Ba4Zr3TiO12 (barium zirconium titanium oxide) (P4/mmm), carriers: holes by HSE06 with spin-orbit coupling where it matters, averaged at 300 K, over all directions -> direction-averaged hole mass from HSE06 2.86 m_0
Sr2AlTaO6 (strontium aluminum tantalum oxide) (P4/mmm), gap: own, wavelength: 589, thickness: 500 by r2SCAN with independent particles and r2SCAN0's gap, at 589 nm -> n at 589 nm (for ħω < direct E_g) 1.948, double refraction at 589 nm (if that is longer than the direct-gap wavelength) 0.056
Li2TeO4 (P21/c) by r2SCAN+rVV10 -> density 4.62 g cm⁻³, E_hull (compound itself excluded from the hull) 30 meV per atom, cohesive energy per atom 4.15 eV/atom; vs experiment: Li2TeO4 (tetragonal, distorted inverse spinel, P4122): density 4.48 g/cm³ (measured density)
NdAlO3 perovskite (R-3c) by HSE06 hybrid DFT (remark: 4f levels left out) -> calculated minimum direct band gap 5.78 eV
KSbP2S6 (P21) by HSE06 hybrid DFT -> calculated minimum direct band gap 3.17 eV, calculated E_g^SOC 3.09 eV; vs experiment: optical gap 2.9 eV (give or take 0.1, at room temperature, by diffuse reflectance, on a powder)
Sr2PtN2 (strontium platinum nitride) (I4/mmm) by r2SCAN meta-GGA -> formation enthalpy -0.74 eV/atom
wulfenite (PbMoO4) (I41/a) by HSE06 hybrid DFT -> calculated energy gap 3.61 eV
Tm5Rh4Ge10 (P4/mbm), (100) surface by r2SCAN meta-GGA -> surface energy per unit area 1.44 J m-2
InSn4Te5 (indium tin telluride) (R-3m) by r2SCAN, harmonic -> lowest zone-centre optical mode frequency calculated with r2SCAN (negative if imaginary) 34 cm^-1, maximum Γ-point phonon frequency ω_max (r²SCAN, no non-analytic term correction) 130 cm^-1, lowest phonon frequency at cell-doubling wave vectors from r2SCAN (negative values denote imaginary modes) -37 cm^-1, most negative vibrational frequency with the r2SCAN meta-GGA (0 if all frequencies are real) -37 cm^-1, highest phonon frequency calculated with r2SCAN 132 cm^-1
Mg3TeSe2 (Cmc21) by DD-r2SCANH with spin-orbit coupling -> excess of the smallest direct bandgap over the fundamental bandgap at the DD-r2SCANH level 0.00 eV
MgFe2Mo2O8Cl2 (C2/m) by r2SCAN meta-GGA -> shear modulus of elasticity 23 GPa, elastic modulus 61 GPa
CaPd5 (P6/mmm) by anisotropic Eliashberg theory in r2SCAN -> anisotropic Eliashberg T_c (r2SCAN, with any spin-orbit correction) 0.5 K
RbAlS3 (rubidium aluminum sulfide) (Cc), (010) slab by r2SCAN meta-GGA -> ionization potential 4.72 eV
Sc2InC MAX phase by r2SCAN meta-GGA -> transport spin polarization (negative if minority spins dominate) 0.00 %, smallest principal plasma frequency 0.62 eV, plasma frequency maximized over polarization directions 4.92 eV, ρλ figure of merit 25.8 10⁻¹⁶ Ω m², resistivity × electron MFP, best axis 17.5 10⁻¹⁶ Ω m², resistivity × electron MFP, worst axis 548.2 10⁻¹⁶ Ω m²
MnP-type WP(011) surface (Pnma) by r2SCAN meta-GGA -> surface energy per unit area 1.72 J m-2
In2AlAs3 (indium aluminum arsenide) (I-4m2) by G0W0 with spin-orbit coupling -> calculated energy gap 1.12 eV
Sr2Nb5O9 (P4/mmm) by DFT (PBEsol) -> incompressibility 198 GPa
CaSnF4 (calcium tin fluoride) (P4/mmm) by AMSET without the carriers' screening of phonons (r2SCAN's bands fitted to HSE06's, with spin-orbit coupling) -> electron mobility at 900 K (AMSET) 2 cm²/(V s), maximum n-type power factor at 900 K (AMSET) 3.0 μW/(cm K²), S (AMSET, n_e = 10¹⁹ cm⁻³, T = 900 K) -415 uV/K, peak n-type ZT at 900 K with an assumed lattice thermal conductivity 0.20, electron mobility μ_e at 900 K along the second-highest-mobility axis (AMSET) 2 cm²/(V s), inverse electron lifetime due to polar phonons in the impurity-free crystal at 900 K 1279.9 per ps
HfPtAl (P-62m) by r2SCAN meta-GGA -> V/N 17.3 Å³ per atom
Mg5SeS4 (R-3m) by MPB, on r2SCAN with the gap of HSE06 -> min. pitch of two adjacent waveguides operating at 532 nm 693 nm
GaTa3N4 (gallium tantalum nitride) (Pm-3m) by r2SCAN meta-GGA -> V/N 10.6 Å³ per atom
Tl8S3Cl2 (C2/m), wavelength: 1550 by HSE06 with independent particles, at 1550 nm -> refractive index n at 1550 nm from the HSE06 band structure (below the direct band gap) 2.882, 1550 nm birefringence with the HSE06 hybrid functional (if the photon energy is less than the direct gap) 0.084
BaMo3O10 (P21/c) by r2SCANh -> formation enthalpy -2.33 eV/atom
Ho3GaTe2 (holmium gallium telluride) (Immm) by r2SCAN+rVV10 (remark: 4f moments left out) -> net magnetic moment μ 0.00 Bohr magnetons per atom